Compound  Space group  Method  Volume [Å³ per atom]  experiment
hexagonal SnFe₃  No. 194  MACE-MPA-0 (machine-learned potential)  14  volume 13.98 Å³/atom (diffraction)